{"formula": "Ta3Sb (tantalum antimonide)", "sg": "Pm-3n", "case": "Sn_Sb center, 1 out of 8", "xc": "DFT (PBE)", "lattice constant a [Å]": 5.302, "mean distance between the dopant and its 12 nearest neighbours [Å]": 2.969, "lattice volume change on a per-atom basis [%]": 0.137}
{"formula": "VNbTa2Ti2C6", "sg": "Amm2", "xc": "SevenNet-0 (machine-learned potential)", "arithmetic mean of the Voigt and Reuss shear moduli [GPa]": 128.4, "VRH Young's modulus [GPa]": 337.1, "maximum zone-centre vibrational frequency of the computational cell [cm^-1]": 623.6, "ΔH_mix relative to TiTaNbC3 (I4mm) and TiTaVC3 (I4mm) [meV atom⁻¹]": 12.70, "polycrystalline Poisson's ratio ν (Hill average)": 0.313, "polycrystalline longitudinal sound velocity [km/s]": 7.327}
{"formula": "P2-sodium cobalt oxide", "xc": "DFT (PBEsol)", "lattice constant a [Å]": 2.894, "unit-cell parameter c [Å]": 10.35}
{"formula": "Mg3S2Se", "sg": "P3m1", "case": "As_S center (site 2 of 2), 1 out of 8", "xc": "DFT-LDA", "remark": "doubtful", "net spin magnetization integrated over the cell [μB]": 0.998}
{"formula": "In7Mo intermetallic", "sg": "Im-3m", "xc": "PET-OMat-S (machine-learned potential)", "remark": "not the ground state", "average volume per atom [Å³/atom]": 24.2}
{"formula": "Sb2SSeTe", "sg": "P21/m", "case": "(010) slab, d_slab = 8.1 Å", "xc": "HSEsol", "conduction band minimum below the vacuum level [eV]": 3.69}
{"formula": "In2GaN3 (indium gallium nitride)", "sg": "P63mc", "case": "O_N center (next to 1 Ga and 3 In), 1 out of 18", "xc": "MACE-MPA-0+D3(BJ) (machine-learned potential)", "substitutional energy [eV]": -2.69}
{"formula": "HfTiN2 (hafnium titanium nitride)", "sg": "Pmmn", "xc": "DFT (PBE)", "density of electronic states g(E) within roughly 0.4 eV on either side of the Fermi level [states/eV per atom]": 0.348}
{"formula": "Ta", "sg": "Im-3m", "case": "(001) surface, 8.2 Å film", "xc": "r2SCAN meta-GGA", "density of electronic states g(E) within roughly 0.2 eV on either side of the Fermi level [states/eV per atom]": 0.734}
{"formula": "trigonal potassium hexafluorogermanate", "xc": "DFT-LDA", "average volume per atom [Å³/atom]": 12.8, "experiment": "volume = 14.13 Å³/atom (diffraction)"}
{"formula": "KNaSbNbO6", "sg": "F-43m", "xc": "HSE06@PBE", "calculated electronic band gap [eV]": 4.13}
{"formula": "CoPd2Ni3", "sg": "Amm2", "case": "(010) surface, 7.5 Å film", "xc": "DFT (PBE)", "magnetization M [μ_B/atom]": 0.82}
{"formula": "TiSi", "sg": "Cmmm", "xc": "BLYP", "remark": "doubtful: it includes the strain energy of another functional's geometry", "E_form [eV/atom]": -0.27, "experiment": "TiSi (Pnma): formation enthalpy = -39.2 kcal/mol (298 K)"}
{"formula": "CsRbH2 (cesium rubidium hydride)", "sg": "R-3m", "case": "(11-20) slab, d_slab = 4.4 Å", "xc": "DFT (PBE)", "calculated electronic band gap [eV]": 2.32}
{"formula": "Ga2AlAs3 (gallium aluminum arsenide)", "sg": "Cm", "case": "S_As center (site 5 of 6), doped with 8.33% sulfur", "xc": "DFT (PBEsol)", "remark": "doubtful", "net spin magnetization integrated over the cell [μB]": 0.040, "largest local spin magnetic moment μ_spin [μB]": 0.003}
{"formula": "PbFe2TiO6 (lead iron titanium oxide)", "sg": "R3", "case": "neutral Pb_i center, 40-atom supercell", "xc": "DFT (PBEsol)", "maximum displacement of a host atom from its unrelaxed position [Å]": 2.032}